NiAuSn4 in P4/mmm was studied in PBEsol, where its B_0 equals 86 GPa.
CuAu-ordered CuInS2 in P-4m2 was studied in LDA, where its B_0 equals 83 GPa. Experiment gives CuInS2 (I-42d) a bulk modulus of 75 GPa.
the Ba-Pt-Zn compound BaPt2Zn2 in I4/mmm, no. 139 was studied in PBEsol, where its B_0 equals 94 GPa.
the Pt-Ni compound Pt7Ni2 in P-31m, no. 162 was studied in EAM (force field), where its B_0 equals 263 GPa.
LiAgMoO4 in I-4 was studied in PET-MAD-S 1.6 (machine-learned potential), where its B_0 equals 43 GPa.
Within r²SCAN, ordered CuZn0.5Cd0.5GaS3 in P1, no. 1 is found to have a B_0 of 77 GPa.
Within SevenNet-l3i5 (machine-learned potential), Sc4FeBi in C2/c is found to have a B_0 of 50 GPa.
the yttrium scandium carbide Y3Sc3C2 in C2, no. 5 was studied in r²SCAN, where its B_0 equals 63 GPa.